DFT results

With DFT-PBEsol, we obtain for CuCo2Nb (Fm-3m) an elastic constant C44 of 133.5 GPa and a Poisson's ratio (Hill average) of 0.386.
Calculations on Zn2PbRbCsS4 (Cm) with DFT-r2SCAN yield a static dielectric constant of 17.
With DFT-r2SCAN, we obtain for La3Mg2Ga (P-3m1) (on the lattice of La3In2Ga) a density of states within about 0.2 eV of the Fermi level of 0.980 states/eV per atom.
With DFT-PBEsol, we obtain for V4C3O (Cmmm) a density of states within about 0.2 eV of the Fermi level of 0.487 states/eV per atom, a shear modulus (Hill average) of 187.2 GPa, a Young's modulus (Hill average) of 464.9 GPa, a Poisson's ratio (Hill average) of 0.242, a longitudinal speed of sound in a polycrystal of 9.564 km/s and a transverse speed of sound in a polycrystal of 5.583 km/s.
Calculations on InTaF6 (Fm-3m) with MS-PBEl yield a formation energy of -2.8 eV per atom.
Calculations on Zr2Ir2BiSb (P-4m2) with DFT-HSE06 yield a calculated smallest direct gap of 1.733 eV.
With DFT-r2SCAN, we obtain for BiGaWO6 (P312) (remark: doubtful: two programs disagree under PBEsol) a lowest optical phonon at the zone centre (negative if imaginary) of -84.20 cm⁻¹.
Calculations on D022 VPt3 (I4/mmm) with DFT (LDA) yield a density of states within about 0.2 eV of the Fermi level of 1.027 states/eV per atom, a mean Fermi velocity of 2.888 10⁵ m/s, a spin polarisation near the Fermi level of 14.65 % and a largest spin moment on one atom of 0.294 μB. Experiment gives VPt3 (phase not stated) an ordered moment of 1 μB (for V, 1.7 K, atomically ordered).
With DFT-HSE06, we obtain for InS (Pnnm) (-0.5% biaxial strain in the (100) plane) a calculated band gap of 2.3 eV. Experiment gives unstrained InS (orthorhombic, Pnnm) a band gap of 2.11 eV (single crystal, 10 K, optical absorption).
Calculations on Cu3AgPt (R3m) with HSE03 yield a calculated band gap of 0.0 eV.
Calculations on CsK3H4 (I4/mmm) with DFT-PBEsol yield an elastic Debye temperature of 238.7 K.
Calculations on VTaN2 (Cmc21) with PBEsol+DMFT yield a largest lasting moment of a d shell in the paramagnet of 0.000 μB, a largest instantaneous moment of a d shell of 1.655 μB and a mass enhancement of the quasiparticles of 1.181.
Calculations on Al2ScN3 (P3m1) (at 4 GPa) with DFT-PBEsol yield a lowest optical phonon at the zone centre (negative if imaginary) of 112.5 cm⁻¹, a mean lattice thermal conductivity at 300 K of 90.10 W/(m K), a lattice thermal conductivity across the c axis at 300 K of 112.5 W/(m K), a lattice thermal conductivity along the c axis at 300 K of 45.34 W/(m K) and a mean lattice thermal conductivity at 300 K with a single isotope of each element of 90.18 W/(m K).
Calculations on cubic YOH (F-43m) with SG4 yield a volume of 12 Å³ per atom.
With DFT-HSE06, we obtain for Ba2AgP (R-3m) a formation energy of -0.7 eV per atom.
Calculations on PtV3Hf2 (R-3m) (+1.5% uniaxial strain along [0001]) with DFT-HSE06 yield a lowest optical phonon at the zone centre (negative if imaginary) of 105.1 cm⁻¹.
With DFT (LDA), we obtain for Ti2B (R-3m) a density of states within about 0.2 eV of the Fermi level of 0.987 states/eV per atom and a mean Fermi velocity of 2.231 10⁵ m/s.
Calculations on Zn3SSe2 (I-4m2) (+2.4% biaxial strain in the (001) plane) with DFT-r2SCAN yield a strain normal to the (001) plane of -2.905 %.
Calculations on VNbP2 (Pmc21) with PET-MAD-S 1.6 (machine-learned potential) (remark: without LO-TO splitting) yield a highest zone-center phonon frequency of 388 cm⁻¹.
Calculations on ZnAu (P-3m1) (3 + 3 superlattice) with DFT-PBEsol yield a resistivity times mean free path, ρλ (along c) of 14.02 10⁻¹⁶ Ω m².
With DFT-r2SCAN, we obtain for KRbSe5 (Cm) a static dielectric constant of 28.
With N12, we obtain for OsBeGe (I4mm) a hole mass (harmonic mean over directions) of 0.260 m_e, a shear modulus (Hill average) of 173.5 GPa, a Young's modulus (Hill average) of 417.1 GPa, an elastic constant C11 of 437.5 GPa and an elastic constant C12 of 129.8 GPa.
Calculations on Zn2Hg2S3Se (R3m) with DFT-PBEsol yield a shear modulus (Hill average) of 21.49 GPa, a Young's modulus (Hill average) of 58.01 GPa, an elastic constant C11 of 94.63 GPa, an elastic constant C12 of 46.55 GPa and an elastic constant C13 of 45.70 GPa.
Calculations on Z-phase TaCrN (P4/nmm) (+1.5% biaxial strain in the (001) plane) with DFT-HSE06 yield a density of states within about 0.2 eV of the Fermi level of 0.286 states/eV per atom, an energy relative to the unstrained cell of 12.82 meV/atom and a mean in-plane stress, positive in tension of 12.09 GPa.